Computed values

Experimentally, MgMoN2 (P63/mmc) at ambient pressure has a volume of 9.68 Å³/atom (298 K, diffraction). With PBEsol, we obtain for layered hexagonal MgMoN2 (at 12 gigapascals) a mean atomic volume of 9 A^3/atom.